Task: estimate the DFT (LDA) result for In4AlGaN6 in Pm (uniaxial [100] strain of +2%).
Answer: calculated direct gap Eg,dir 0.164 eV

Q: What does DFT (PBEsol) give for ScAlPAs in R3m (-1% biaxial strain in the (11-20) plane)?
A: The lowest zone-center optical phonon frequency (negative if imaginary) is 16.65 cm^-1, the mean electronic dielectric constant ε∞ is 9.397 and the orientationally averaged refractive index in the long-wavelength limit is 3.065.

Q: What does DFT (PBEsol) give for La3YAg4Te8 in P1?
A: The bulk modulus B0 is 42 GPa.

Q: What does DFT (PBEsol) give for SnSi3 in P-3m1 (remark: without LO-TO splitting)?
A: The highest Γ-point phonon frequency is 467 cm^-1.

Q: What does r²SCAN+D3(BJ) give for AcKSe2 in R-3m (biaxially strained by -3% in the (0001) plane)?
A: The calculated direct gap Eg,dir is 2.887 eV.

Q: What does DFT (PBEsol) give for VAu in P4/nmm?
A: The elastic constant C12 is 192.9 GPa, the elastic constant C13 is 170.5 GPa, the elastic constant C33 is 233.4 GPa, the elastic constant C44 is 63.85 GPa, the largest atomic spin magnetic moment is 0.364 μ_B and the VRH Poisson's ratio is 0.395.

Q: What does DFT (LDA) give for SrC2N2Se2 in C2/c?
A: The heat of formation is -0.4 eV atom⁻¹.

Task: estimate the HSEsol result for Na3PSe4 in Pmn21.
Answer: calculated direct gap Eg,dir 2.877 eV

Task: estimate the hybrid DFT (HSE06) result for Ir2Ni4In2BC in I4/mmm.
Answer: atomic volume 12 Å3/atom

Task: estimate the SevenNet-l3i5 (machine-learned potential) result for AGSe in P-4m2.
Answer: lowest zone-center optical phonon frequency (negative if imaginary) 39.88 cm^-1

Task: estimate the hybrid DFT (HSE06) result for In2Al5As4Bi3 in R3m (uniaxial [1-100] strain of -1.6%).
Answer: atomic volume 28 Å3/atom

Q: What does DFT (PBEsol) give for TiV2TaC4 in Pmm2?
A: The Debye temperature from elastic constants is 800.8 K.

Task: estimate the PET-MAD-S 1.6 (machine-learned potential) result for B20 nickel monosilicide.
Answer: atomic volume 11 Å3/atom
In the lab, NiSi (Pnma) shows a volume of 12.15 Å³/atom (diffraction).

Q: What does r²SCAN+rVV10 give for CrB-type HfNi?
A: The atomic volume is 16 Å3/atom.

Q: What does DFT (r2SCAN) give for RbMgAuSe2 in P2/c (fixed KMgAuSe2 cell)?
A: The lowest zone-center optical phonon frequency (negative if imaginary) is 24.06 cm^-1, the mean electronic dielectric constant ε∞ is 4.679 and the orientationally averaged refractive index in the long-wavelength limit is 2.163.

Q: What does PET-OMat-S (machine-learned potential) give for Ag5In in C2/m?
A: The bulk modulus B0 is 81 GPa.

Task: estimate the DFT (r2SCAN) result for Ca2AuIn in P4/mmm.
Answer: mass density 6.275 g/cm³, average nearest-neighbor distance 3.180 angstrom and mean distance d_avg of the 8 nearest atoms from the Au site 3.124 angstrom

Task: estimate the DFT (PBEsol) result for GaGeP in P3m1.
Answer: polycrystalline transverse sound velocity 3.360 km/s and Debye temperature from elastic constants 401.3 K

Q: What does DFT (PBEsol) give for RbNaOsO4 in I-4?
A: The atomic volume is 21 Å3/atom.

Task: estimate the vdW-DF-C09 result for Ni2Co3Pd in P-6m2 (biaxially strained by -1% in the (11-20) plane).
Answer: net spin moment 1.1 μ_B/atom

Q: What does PET-OMat-S (machine-learned potential) give for Al4PAs2Sb in I-42m?
A: The lowest zone-center optical phonon frequency (negative if imaginary) is 86.95 cm^-1, the average κL at 300 K is 31.09 W/(m·K), the κL (⊥ c, 300 K) is 32.12 W/(m·K), the c-axis component of the lattice thermal conductivity tensor at 300 K is 29.02 W/(m·K) and the lattice thermal conductivity (κxx + κyy + κzz)/3 at 300 K with one isotope per element is 31.48 W/(m·K).

Q: What does PET-MAD-S 1.6 (machine-learned potential) give for BeCu2SiS4 in I-42m (+1% biaxial strain in the (100) plane)?
A: The strain-induced change in total energy is 1.181 meV/atom and the direction-averaged in-plane stress σip (positive for tension) is 1.141 GPa.

Q: What does DFT (r2SCAN) give for Mg4ZnO5 in I4/m (+0.5% biaxial strain in the (100) plane)?
A: The strain-induced change in total energy is 0.435 meV/atom and the direction-averaged in-plane stress σip (positive for tension) is 1.713 GPa.

Task: estimate the DFT (PBEsol) result for Mg2CdZnSeS3 in Pm.
Answer: atomic volume 23 Å3/atom

Task: estimate the PET-OMat-S (machine-learned potential) result for GaInNAs in Pmn21 (-2% biaxial strain in the (001) plane) (remark: without LO-TO splitting).
Answer: highest Γ-point phonon frequency 542 cm^-1

Task: estimate the DFT (r2SCAN) result for Pb2ScNbO6 in P4/mmm (remark: doubtful).
Answer: conduction-band effective mass 0.47 m0

Task: estimate the OFR2 result for AuCu4In in P3m1.
Answer: atomic volume 14 Å3/atom

Q: What does PET-OMAD-S (machine-learned potential) give for Sr4AgAu3P2Sb2 in Imm2?
A: The heat of formation is -0.8 eV atom⁻¹.

Q: What does DFT (PBEsol) give for BaAu2Sn2 in I4/mmm (strained +4.5% in shear between [110] and [001])?
A: The calculated VBM–CBM gap is 0.0 eV.

Q: What does vdW-DF-cx give for GaAlNP in P3m1 (under 3 GPa pressure)?
A: The atomic volume is 15 Å3/atom.

Q: What does DFT (r2SCAN) give for BaSrCaMoO6 in F-43m?
A: The heat of formation is -2.9 eV atom⁻¹.

Task: estimate the CHGNet 0.3.0 (machine-learned potential) result for titanium ditelluride in Fd-3m.
Answer: atomic volume 29 Å3/atom
Experiment gives TiTe2 (P-3m1) a volume of 26.76 Å³/atom (diffraction).